First-principles data

formula & space group & system & lab value & method & volume [A^3/atom] \\
\hline
orthorhombic Ru$_5$Si$_3$ & Pbam & - & - & r2SCAN & 13 \\
orthorhombic Hf$_{36}$NiSi$_{17}$C$_{18}$ & Amm2 & treated as non-magnetic & - & r2SCAN & 16 \\
ordered inverse spinel Mg$_2$SnO$_4$ & P4$_1$22 & - & - & r2SCAN & 12 \\
orthorhombic VWAsP & Pmn2$_1$ & - & - & r2SCAN+rVV10 & 15 \\
monoclinic La$_4$Ag$_3$Ga & C2/m & treated as non-magnetic & - & r2SCAN & 29 \\
rhombohedral Sc$_2$CuAl$_3$ & R$\bar{3}$m & - & - & r2SCAN & 17 \\
monoclinic GeIr$_2$O$_6$ & C2/m & - & - & r2SCAN+rVV10 & 10 \\
Sr2ScSbO6 & P21/c & - & - & r2SCAN & 13 \\
Pr24Mg7In & P4/mmm & - & - & r2SCAN & 32 \\
monoclinic V$_2$O$_3$(OH)$_2$ & C2/m & - & - & r2SCAN+U+rVV10 & 9 \\
orthorhombic MgZn$_2$S$_3$ & Cmc2$_1$ & - & - & HSE06 & 21 \\
trigonal GeSiTe$_3$ & P$\bar{3}$1m & - & - & r2SCAN+rVV10 & 29 \\
Ba2PrSbO6 & R-3 & - & - & r2SCAN & 16 \\
tetragonal FeIr$_7$ & P4/mmm & - & - & r2SCAN & 14 \\
monoclinic Tb$_2$RuGe$_2$ & C2/m & - & volume = 20.61 Å³/atom (diffraction) & r2SCAN & 21 \\
orthorhombic Cu$_7$Ag & Pmmm & - & - & r2SCAN & 12 \\
BaSrHf2O6 & Fm-3m & - & - & r2SCAN & 14 \\
HfTe3 & P21/m & - & - & LDA & 27 \\
rhombohedral Ba$_2$Mg$_{15}$Al$_2$ & R$\bar{3}$m & - & - & r2SCAN & 26 \\
triclinic BaIrO$_5$ & P$\bar{1}$ & - & - & r2SCAN & 14 \\
tetragonal Mg$_8$TiSn$_7$As$_{16}$ & I$\bar{4}$ & - & - & HSEsol & 27 \\
hexagonal TmMgAu & P$\bar{6}$2m & - & - & r2SCAN & 22 \\
orthorhombic CaThBr$_6$ & Pmma & - & - & r2SCAN+rVV10 & 29 \\
rhombohedral Sc$_2$AsTe & R$\bar{3}$m & - & - & r2SCAN+rVV10 & 23 \\